With GGA-PBEsol, we obtain for orthorhombic Na2SnO3 (Cmcm) (remark: without LO-TO splitting) an ω_max(Γ) of 675 cm-1. With GGA-PBEsol, we obtain for tetragonal CoNi3 (I4/mmm) an atomic volume of 10.4 Å³/atom. Calculations on InGa5SbAs5 (P3m1) with PET-MAD-S 1.6+D3(BJ) (machine-learned potential) yield a formation energy from the elements of -0.37 eV atom⁻¹. Calculations on orthorhombic SnO (Pmn21) (uniaxially strained by +2% along [001]) with rSCAN yield a calculated direct band gap of 2.166 eV. As measured, unstrained SnO (P4/nmm) has a smallest direct gap of 2.5 eV. With GGA-PBEsol, we obtain for a two-dimensional structure of ZrSSe (+1% in-plane biaxial strain) an average nearest-neighbor distance of 2.597 Å, a thickness d from the bottommost to the topmost atom of 2.991 Å, a shortest Se–X distance (X in the first shell) of 2.691 Å and a distance from Se to its farthest first-shell neighbor of 2.691 Å. Calculations on diamond cubic Si with GFN1-xTB (tight binding) yield an empirically predicted hardness HV of 7.100 GPa, a polycrystalline longitudinal sound velocity of 8.316 km/s, a polycrystalline transverse sound velocity of 4.708 km/s and a Debye characteristic temperature from elastic data of 556.4 K. Experiment gives it a Vickers hardness of 11.7 GPa (175 g load), a longitudinal speed of sound of 8.929 km/s (298 K, quasi-isotropic), a transverse speed of sound of 5845 m/s (diamond, 298 K) and a Debye temperature of 647 K. Calculations on Ag3Cu2CoSn2 (R3m) with GGA-PBEsol yield an atomic volume of 16.0 Å³/atom. With GGA-PBE, we obtain for orthorhombic HfSn3O8 (Cmmm) ((001) in-plane biaxial strain of -0.5%) an atomic volume of 12.6 Å³/atom. Calculations on GaSbSeTe2 (C2/m) with PBE+D3(BJ) yield a theoretical density of 6.422 g/cc, an average nearest-neighbor distance of 2.831 Å, an a-axis lattice constant of 19.33 Å, a unit-cell parameter b of 4.027 Å, a lattice parameter c of 7.035 Å and a lattice parameter β (conventional cell) of 96.86 deg. Calculations on tetragonal PbSnO2 (P4mm) with SevenNet-l3i5+D3(BJ) (machine-learned potential) yield a formation energy from the elements of -1.28 eV atom⁻¹. With GGA-PBEsol, we obtain for K2Ge2Cl3Br3 (P-4m2) (remark: doubtful: the gap is so narrow that the bands may be inverted) a me* of 0.07 m_e. Calculations on Ru2GeSi (P21) (+0.8% uniaxial strain along [001]) with HSE06@PBE (remark: doubtful: the step to a band edge, which was taken from another method's bands, may not hold here) yield a calculated band-gap energy of 0.19 eV. In the lab, unstrained RuSi0.5Ge0.5 (alloy, P213) shows a band gap of 0.2 eV (electrical transport). Calculations on cubic CuGaAl (F-43m) with SevenNet-l3i5 (machine-learned potential) yield a polycrystalline longitudinal sound velocity of 4.720 km/s, a polycrystalline transverse sound velocity of 2.091 km/s and a Debye characteristic temperature from elastic data of 277.4 K. With PBE+U, we obtain for hexagonal LiEuSn (P63mc) an atomic volume of 27.8 Å³/atom. With GGA-PBE, we obtain for anatase TiO2 (I41/amd) (+2.4% biaxial strain in the (001) plane, other dimensions held) a me* of 0.63 m_e. When unstrained TiO2 (anatase, I41/amd) is measured, the electron mass is 1 m_e (smallest effective mass, slightly oxygen-deficient). With r²SCAN, we obtain for hexagonal HfZr5N6 (P-6m2) an a-axis lattice constant of 3.177 Å, a lattice parameter c of 16.44 Å, a theoretical density of 8.303 g/cc, an average nearest-neighbor distance of 2.285 Å, a shortest Hf–X distance (X in the first shell) of 2.268 Å and a distance from Hf to its farthest first-shell neighbor of 2.268 Å.